Calculated properties

When BeLiP (space group P4/nmm) is calculated with PBEsol, the calculated smallest direct gap is 1.520 eV. When LaNi12C6 (space group R-3m) is calculated with PBE, the V/N is 10 Å3/atom. We ran rSCAN on OsPTi (space group P-62m) (-1% equibiaxial strain in (10-10)) and found that its calculated band gap Eg is 0.0 eV. As measured, unstrained OsPTi (C22 (Fe2P type), P-62m) has a band gap of 0 eV (a metal, no gap). When BCoNi (space group Fmmm) (-3.6% biaxial strain parallel to (100), zero out-of-plane strain) is calculated with PBEsol, the net magnetization is 0.1 μ_B/atom. When MoTe4V (space group P-6m2) is calculated with PBE (remark: doubtful: it includes the strain energy of another functional's geometry), the E_form is -0.3 eV/atom. We ran PBE on FeSi-type ruthenium monosilicide (uniaxial [001] strain of +1.5%) (remark: doubtful: the gap is so narrow that the bands may be crossed or inverted) and found that its calculated smallest direct gap is 0.302 eV. When unstrained RuSi (P213) is measured, the band gap is 0.31 eV (activated resistivity). We ran SevenNet-l3i5 (machine-learned potential) on Co6Fe (space group Cmcm) and found that its V/N is 11 Å3/atom. When HfO4V (space group P-4m2) is calculated with MACE-MPA-0 (machine-learned potential) (remark: without LO-TO splitting), the highest optical phonon frequency at Γ is 638 cm⁻¹. When O4TiV (space group Pnc2) (-3.6% equibiaxial strain in (100)) is calculated with r2SCAN, the net magnetization is 0.2 μ_B/atom. When InSSbTe2 (space group R3m) is calculated with PET-MAD-S 1.6+D3(BJ) (machine-learned potential), the elastic constant C11 is 30.63 GPa, the elastic constant C12 is 70.81 GPa, the elastic constant C13 is 17.98 GPa, the elastic constant C33 is 39.52 GPa and the elastic constant C44 is -2.24 GPa. We ran SevenNet-0 (machine-learned potential) on SeTe2Zn3 (space group P3m1) (-1% equibiaxial strain in (0001)) and found that its V/N is 27 Å3/atom. We ran PBE+D3(BJ) on BLiTe2 (space group P3m1) and found that its N(E) within ~0.2 eV of EF is 0.331 states/eV per atom and its average Fermi velocity is 3.775 10⁵ m/s.